First-principles data

[GGA-PBE] ordered CdS0.5Se0.5 (Cm): ΔHf = -0.6 eV per atom
[r²SCAN] InAl5N5P (P3m1) (remark: doubtful: it includes the strain energy of another functional's geometry): ΔHf = -1.2 eV per atom
[DFT-LDA] SnPbGe2 (Pmm2): ΔHf = 0.2 eV per atom
[WC] ScInAlGaN4 (P2/m): ΔHf = -1.0 eV per atom
[r²SCAN] beta-NaS (remark: doubtful: it includes the strain energy of another functional's geometry): ΔHf = -1.0 eV per atom; vs observed: formation enthalpy -398 kJ/mol for Na2S2, or -1.03 eV/atom (powder, 298.15 K, experimental value quoted from the National Bureau of Standards tables)
[SCAN] TlGa3AlAs5 (R3m) (remark: doubtful: it includes the strain energy of another functional's geometry): ΔHf = -0.3 eV per atom
[RPBE] RbCuO (I4/mmm) (remark: doubtful: it includes the strain energy of another functional's geometry): ΔHf = -0.9 eV per atom
[SevenNet-l3i5 (machine-learned potential)] HfTi2N3 (P21/m): ΔHf = -1.8 eV per atom
[GGA-PBE] PbHfNSb (P3m1) (remark: doubtful): ΔHf = -0.5 eV per atom
[MACE-MPA-0 (machine-learned potential)] ordered Hf0.75Ti0.25Ge (Cmmm): ΔHf = -0.5 eV per atom
[MS2] CdGa2As2 (Cmmm) (remark: doubtful: it includes the strain energy of another functional's geometry): ΔHf = 0.1 eV per atom
[DFT-LDA] ordered ReSe0.25Te1.75 (P3m1): ΔHf = 0.3 eV per atom
[r²SCAN] Bi3AlO6 (R3) (remark: doubtful: it includes the strain energy of another functional's geometry): ΔHf = -1.6 eV per atom
[GGA-PBEsol] HgTe (P63/mmc): ΔHf = 0.0 eV per atom; vs observed: HgTe (F-43m): formation enthalpy -7.6 kcal/mol (298 K)
[PBE+U] Na2Ni2O3 (P21/c): ΔHf = -1.3 eV per atom
[GGA-PBE] Na6CTe (P-6m2): ΔHf = 0.2 eV per atom
[GGA-PBE] NbN (P63mc): ΔHf = -0.8 eV per atom; vs observed: NbN (phase not stated): formation enthalpy -56.2 kcal/mol (298 K)
[GGA-PBEsol] ScAgSn2O6 (I-42m): ΔHf = -1.7 eV per atom
[PBE+U] MnCu2SiO5 (P4/nmm): ΔHf = -1.8 eV per atom
[GGA-PBE] Sc2AlN3 (I-4m2): ΔHf = -1.5 eV per atom
[GGA-PBE] Mg2ZnPAs (P3m1): ΔHf = -0.5 eV per atom
[PBE+D3] BiSbSe2Br2 (P21/m): ΔHf = -0.6 eV per atom
[PBE+D3(BJ)] VW3Se6Te2 (Pm): ΔHf = -0.5 eV per atom
[TPSS] In2AlPSb2 (Imm2) (remark: doubtful: it includes the strain energy of another functional's geometry): ΔHf = -0.1 eV per atom
[GGA-PBEsol] PtPd5Si3 (Amm2): ΔHf = -0.8 eV per atom
[r²SCAN] Sc5YN6 (C2/m) (remark: doubtful: it includes the strain energy of another functional's geometry): ΔHf = -2.1 eV per atom
[DFT-LDA] InAl2AsSb2 (I-4m2): ΔHf = -0.2 eV per atom
[rev-vdW-DF2] Ge2Bi2Se5 (P-3m1): ΔHf = -0.3 eV per atom
[vdW-DF-cx] ordered TiCl1.5I1.5 (Pm): ΔHf = -1.6 eV per atom
[GGA-PBE] LaScFe2O6 (R32) (remark: doubtful: it includes the strain energy of another functional's geometry): ΔHf = -2.4 eV per atom
[DFT-LDA] K2AgI3 (P-3m1): ΔHf = -1.3 eV per atom
[GGA-PBEsol] MnRuCo2Pb2 (P-3m1) (remark: doubtful: it includes the strain energy of another functional's geometry): ΔHf = 0.4 eV per atom